First-principles data

With LAK, we obtain for Hf$_{2}$TiZrS$_{8}$ (P2/m) (remark: doubtful: it includes the strain energy of another functional's geometry) a formation energy of -1.7 eV/atom. Calculations on a zinc-for-aluminum substitution (next to 8 Al, 1 Nb and 3 Ti) in TiNbAl$_{6}$ (C2/m) (substitution level 1/18) with PET-OMat-S (machine-learned potential) yield a substitution energy of 0.4 eV. With r2SCAN, we obtain for K$_{4}$CdAs$_{2}$ (R-3m) a bulk modulus of 16 GPa. With PBEsol, we obtain for the (010) surface of SnHfS$_{3}$ (Pnma) (7.4 Å thick film) a mean distance to the nearest neighbour of 2.421 Å, a distance between the film's outermost nuclei of 7.128 Å and a shortest distance between two atoms of 2.362 Å. With SCAN, we obtain for HfPt$_{2}$S$_{6}$ (P-31m) a hole mass (harmonic mean over directions) of 0.701 m_e. Calculations on a neutral aluminum-on-gallium antisite in GaAl$_{5}$N$_{6}$ (P3m1) (48-atom supercell, elemental reference states) with PET-OMat-S (machine-learned potential) yield a formation energy of -1.9 eV. Calculations on the (001) surface of ZrB12 (Fm-3m) (7.4 Å film) with PBEsol yield a work function of 5.4 eV. With optB88-vdW, we obtain for KIn$_{2}$Ga$_{2}$ (I4/mmm) a density of states within about 0.4 eV of the Fermi level of 0.305 states/eV per atom. With PBE+D3(BJ), we obtain for a 2D sheet of PbO-type FeTe (3-layer) a cleavage energy of 0.6 J/m2. Calculations on the (10-10) surface of In (P63/mmc) (8.7 Å film) with PBEsol yield a mean distance to the nearest neighbour of 3.230 Å, a distance between the film's outermost nuclei of 6.814 Å and a shortest distance between two atoms of 3.201 Å. Calculations on Pd$_{4}$Se$_{3}$S$_{5}$ (R3) with rSCAN yield a density of states within about 0.4 eV of the Fermi level of 0.565 states/eV per atom. Calculations on a 2D sheet of InI with HSE06 yield an electron affinity of 2.5 eV. Calculations on ZrTi$_{2}$TaVN$_{5}$ (Imm2) with AM05 (remark: doubtful) yield a formation energy of -1.7 eV/atom. Calculations on the (010) surface of Pt$_{3}$Se$_{2}$Te$_{4}$ (Cm) (6.0 Å thick film) with SevenNet-l3i5 (machine-learned potential) yield a surface energy of 0.6 J/m2. Experiment gives TiFe2 (P63/mmc) a volume of 12.89 Å³/atom (diffraction). Calculations on C14 Laves phase TiFe$_{2}$ (P6$_{3}$/mmc) with LDA yield a volume of 11 Å³/atom. Experimentally, Na3Sb (P63/mmc) has an ionisation energy of 3.1 eV (film, photoelectric threshold energy, photoemission threshold). Calculations on the (10-11) surface of hexagonal Na$_{3}$Sb (P6$_{3}$/mmc) (8.3 Å thick film) with RPBE yield an ionization potential of 2.7 eV. Calculations on neutral copper in an interstitial position in Al$_{3}$P$_{2}$As (P3m1) (calculated in a cell of 24 atoms) with PBE+D3 (remark: doubtful) yield a net spin moment of the cell of 0.187 μB and a largest spin moment on one atom of 0.056 μB. Calculations on a neutral antimony monovacancy (site 3 of 4) in InGa$_{5}$As$_{2}$Sb$_{4}$ (P1) (calculated in a cell of 24 atoms) with LDA yield a computed gap between filled and empty levels of 0.000 eV. With LDA, we obtain for a 2D sheet of VCl$_{3}$ (R-3) (2-layer) a work function of 5.9 eV. Calculations on a neutral zinc monovacancy (site 2 of 4) in MgZn$_{4}$O$_{5}$ (R3m) (calculated in a cell of 30 atoms) with LDA (remark: doubtful: the moment doesn't fit the electron count, so bands are partly filled on this k-mesh) yield a net spin moment of the cell of 1.89 μB and a largest spin moment on one atom of 0.378 μB. In experiments on NbC (Fm-3m), the work function is 4.1 eV. Calculations on the (001) surface of rock-salt NbC (Fm-3m) (13.4 Å film) with r2SCAN yield a work function of 3.7 eV. Calculations on the (100) surface of TaTiRu$_{2}$ (Pmma) (4.4 Å thick film) with PBEsol yield a work function of 4.5 eV. Calculations on GeSi3 (P2/m) with PBE yield a lattice constant a of 6.435 Å, a lattice constant b of 3.896 Å, a lattice constant c of 6.744 Å, a density of 3.081 g/cm³, a mean distance to the nearest neighbour of 2.375 Å and a β of the conventional cell of 90.00 °. Calculations on InGaAl2O6 (Cm) with PBE (remark: doubtful) yield a hole mass (harmonic mean over directions) of 1.033 m_e. Calculations on the (100) surface of Ta$_{2}$CN (Imm2) (6.0 Å thick film) with PBEsol yield a work function of 4.4 eV. Calculations on the (010) surface of RbTlTe (Pnma) (5.1 Å thick film) with HSE06@PBE yield a computed band gap of 1.9 eV. With revPBE, we obtain for the (11-20) surface of CdZnSeTe (P3m1) (4.3 Å film) a computed smallest direct gap of 2.763 eV. With PBE+D3(BJ), we obtain for a neutral bismuth monovacancy in CaMg$_{2}$Bi$_{2}$ (P-3m1) (calculated in a cell of 30 atoms) (remark: doubtful) a net spin moment of the cell of 0.000 μB and a largest spin moment on one atom of 0.000 μB. With LDA, we obtain for a neutral nitrogen monovacancy (site 3 of 4) in InGa$_{3}$N$_{4}$ (P3m1) (32-atom supercell, elemental reference states) (remark: doubtful: it includes the strain energy of another functional's geometry) a formation energy of 3.4 eV. Calculations on CoPt$_{2}$NiSi$_{4}$ (Pm) (ε$_{biaxial}$ = +0.5%, strain plane (001) in the ordered-cell basis) with SCAN yield a density of states within about 0.4 eV of the Fermi level of 0.255 states/eV per atom. With PBE, we obtain for a sheet of WMo3O12 (Cm) (2 layers) (remark: doubtful) an ionization potential of 8.6 eV. Calculations on the (110) surface of WP (I41md) (6.8 Å film) with PBE yield a surface energy of 1.9 J/m2.